Simulation summary

crystal	space group	theory	remark	computed E_gap [eV]	experiment
orthorhombic VReSi4	Cmmm	DFT-r2SCAN	-	0.00	-
monoclinic CaAlSiN3 (calcium aluminum silicon nitride)	Cc	DD-r²SCANH	-	5.59	CaAlSiN3 (Cmc21): optical gap 5.3 eV (powder, absorption edge, approximate, diffuse reflection)
monoclinic Te2O5 (tellurium pentoxide)	P2_1	r²SCAN+rVV10	-	2.48	-
triclinic SrBi7V8O32	P1	DFT-HSE06	-	1.18	-
monoclinic AgCr2F7	C2/c	DFT-HSE06	-	4.25	-
trigonal V2In2C	P-3m1	DFT-r2SCAN	-	0.00	-
triclinic Ca17CuMo5ReO36	P1	DFT-HSE06	-	2.13	-
tetragonal In4Se3S3	I-4m2	DFT-HSE06	-	1.61	-
Cs18Ti4O17	P-1	DFT-r2SCAN	-	1.17	-
SnB2O4	Pbcn	DFT-HSE06	-	3.35	-
tetragonal Cd2SnSiAs4	I-4	DFT-HSE06	-	0.92	-
NaTcO3	P21/m	DFT-r2SCAN	-	0.00	-
monoclinic Ga2Ge2O7	P2/m	DFT-r2SCAN	-	2.63	-
orthorhombic Cs2Cu2ThS4	Pbam	DFT-HSE06	-	2.59	-
hexagonal TlZnScSe3	P6_3mc	DFT-HSE06	-	1.55	-
tetragonal Ba2MgHgP2F2	P-4m2	DFT-HSE06	-	1.67	-
monoclinic Li20Al4H7F25	Cm	DFT-HSE06	-	6.18	-
red lead (Pb3O4)	-	HSE06 with spin-orbit coupling	-	2.03	band gap 2.25 eV (red lead)
monoclinic Pd7Se2	P2_1/c	DFT-HSE06	-	0.00	-
tetragonal AgGaCl4 (silver tetrachlorogallate)	P-42c	r²SCAN+rVV10	-	3.55	-
monoclinic Hf3Zr2TiC4N2	P2_1/m	DFT-PBEsol	-	0.00	-
RbLiHfO3	C2/c	GW (G0W0 from r²SCAN)	-	6.87	-
orthorhombic CaMnO3 (calcium manganese oxide)	Pnma	DFT-r2SCAN	-	1.38	optical gap 1.55 eV (at room temperature, from the onset of optical conductivity)
orthorhombic Cs2W2O7 (cesium ditungstate)	P2_12_12	r²SCAN+U+rVV10	-	3.16	-
monoclinic Rb5Gd2Sc3O10	P2/c	DFT-HSE06	-	4.79	-
rhombohedral Ca2PI	R-3m	DFT-HSE06	-	2.42	-
cubic Tb4MgNi	F-43m	DFT-r2SCAN	4f levels left out	0.00	-
rhombohedral RbPaAs2	R-3m	DFT-HSE06	-	1.93	-
1T-germanium disulphide	P-3m1	DFT-HSE06	-	1.46	GeS2 (phase not stated): band gap 3.4 eV
K2Hf(PO4)2	P-3	r²SCAN+rVV10	-	5.62	-
orthorhombic FrPrF4	Pnma	DFT-HSE06	4f levels left out	8.23	-
monoclinic HgCdBe3Se5	P2_1	DD-r²SCANH with spin-orbit coupling	-	2.91	-